Calculated properties

| Compound | Symmetry | System | measured | Theory | Remark | Result |
|---|---|---|---|---|---|---|
| Cr1 In1 Pt2 | P4/mmm, no. 123 | - | - | r2SCAN meta-GGA | - | Debye temperature derived from elastic moduli 294.6 K |
| C28H12F4N4O2S2 | P-1 | at 3 GPa | - | PBEsol+D3 | doubtful: the gap is so narrow that the bands may be inverted | harmonic mean of the directional hole effective masses 1.138 m₀ |
| Bi2 Mg1 Sn1 | I-42d, no. 122 | P = 1.5 GPa | - | GGA-PBEsol | - | computed VBM–CBM gap 0.00 eV |
| Li4 Mn1 Pd5 | P4/mmm, no. 123 | - | - | PBEsol+DMFT | not the ground state | computed VBM–CBM gap 0.00 eV |
| LaRu2FeO6 | R3 | +1.2% biaxial strain in the (0001) plane | - | r2SCAN meta-GGA | - | perpendicular strain ε_⊥ along the (0001) normal -1.866 % |
| Ge1 Ni5 Pb1 | P4/mmm, no. 123 | in the unit cell of Pt₅PbGe | - | HSE06 hybrid DFT | - | DOS near E_F (about ±0.2 eV) 0.223 states/eV per atom; shear modulus (VRH average) 23.93 GPa; isotropic Young's modulus in the Voigt–Reuss–Hill (VRH) scheme 55.80 GPa; elastic stiffness constant C11 66.01 GPa; elastic stiffness constant C12 27.54 GPa; elastic stiffness constant C13 6.68 GPa |
| Al2 Co4 Cr1 Mn1 | P4/mmm, no. 123 | - | - | SevenNet-l3i5 (machine-learned potential) | - | formation enthalpy -0.36 eV per atom |
| SrGeOSe2 | P212121 | - | - | GGA-PBEsol | - | V/N 24.1 Å³/atom |
| 4H-tin(IV) sulfide | - | uniaxial [11-20] strain of -1% | unstrained SnS2 (4-layer polytype, P63mc): band gap 2.22 eV (optical absorption) | HSE06+D3 | - | computed VBM–CBM gap 2.24 eV |
| C1 Hf1 Nb1 S1 | P3m1, no. 156 | - | - | rev-vdW-DF2 | doubtful: it includes the strain energy of another functional's geometry | energy relative to the P-6m2 ordering 6.420 meV atom⁻¹ |
| Ag3BiO4 | I-42m | on the lattice of Ag3NbO4 | - | M06-2X | - | computed minimum direct band gap 2.655 eV |
| C₇H₇IN₂Se | P-1, no. 2 | P = 2 GPa | - | HSE06+D3 | - | V/N 11.5 Å³/atom |
| Hf1 Mg1 Sc1 | I4mm, no. 107 | - | - | GGA-PBEsol | - | minimum optical phonon frequency ω_min at the Γ point (imaginary modes negative) 166.3 1/cm |
| Cl6 N1 S2 Sb1 | Immm, no. 71 | P = 6 GPa | - | HSE06+D3 | - | computed minimum direct band gap 2.240 eV |
| Ag1 Cu4 Ir1 | P3m1, no. 156 | uniaxial [11-20] strain of +1% | - | BEEF-vdW | - | E(ε) − E(0) 0.423 meV atom⁻¹; applied uniaxial stress (σ > 0 for tension) 1.163 GPa |
| Ag1 Au1 Rh8 | P2/m, no. 10 | - | - | r2SCAN meta-GGA | - | compression modulus 235 GPa |